| Formula | Symmetry | System | Method | Result | measured |
|---|---|---|---|---|---|
| Ag3Co3Sn2 | R-3m, #166 | - | PBEsol | density of states within about 0.2 eV of the Fermi level 0.805 states/eV per atom; spin polarisation near the Fermi level -56.58 %; largest spin moment on one atom 1.675 μB | - |
| Mg4Zn3O7 | R3m | +0.5% biaxial strain in the (0001) plane | PBEsol | strain normal to the (0001) plane -0.293 % | - |
| Cs2RbF3 | I4/mmm, #139 | (110) in-plane biaxial strain of +2.4%, no out-of-plane cell relaxation | MACE-MPA-0 (machine-learned potential) | energy relative to the unstrained cell 4.795 meV/atom; mean in-plane stress, positive in tension 1.116 GPa | - |
| tetrataenite (FeNi) | - | - | PBE | magnetic moment 1.6 μB/atom | Fe0.5Ni0.5 (alloy, Fm-3m): saturation moment per atom 1.69 μB (experimental value quoted from Swartzendruber et al.) |
| SrCaTi2O6 | I-42m, #121 | - | rigid-ion Morse (force field) | volume 12 Å³/atom | - |
| ScAl3O6 | Cm | on the lattice of GaAl3O6 | PBE | electron effective mass 0.45 m_e | - |
| Bi2TiAlO6 | Fm-3m, #225 | - | PBEsol | volume 11 Å³/atom | - |
| TaNbCo6 | P4/mmm, #123 | - | PBEsol | lattice constant a 3.585 Å; lattice constant c 7.170 Å; density 11.31 g/cm³; mean distance to the nearest neighbour 2.534 Å; shortest distance from Nb to its first shell of neighbours 2.533 Å; longest distance from Nb to its first shell of neighbours 2.535 Å | - |
| W3MoS8 | P-6m2 | - | r2SCANh | calculated band gap 1.5 eV | Mo0.25W0.75S2 (alloy, P63/mmc): band gap 2.27 eV (1 layer, 300 K, scanning tunnelling spectroscopy) |
| GdNiPb | Pnma, #62 | - | PBE+U | formation energy -0.4 eV/atom | - |
| Ga3Al2InN3P3 | P31m, #157 | (11-20) biaxial strain, ε = -1.5% | MS2 | volume 16 Å³/atom | - |
| ZrSSe | - | two-dimensional (2D) nanosheet, in-plane strain: +3%, biaxial | optB88-vdW | hole mass (harmonic mean over directions) 0.226 m_e; energy relative to the unstrained cell 19.02 meV/atom; mean in-plane stress, positive in tension 2.365 N/m | - |
| TaMo2GeSi5 | Cm, #8 | - | PBEsol | volume 14 Å³/atom | - |
| BaCdTe2 | R-3m, #166 | under 6 GPa pressure | PBE | calculated band gap 1.2 eV | - |
| β-silicon nitride | - | P63 before optimization | MACE-MPA-0 (machine-learned potential) | energy relative to the P31c structure -6.05 meV/atom | - |
| CoCuSbP | P3m1, #156 | (11-20) biaxial strain, ε = +2% | PBE | strain normal to the (11-20) plane -2.083 % | - |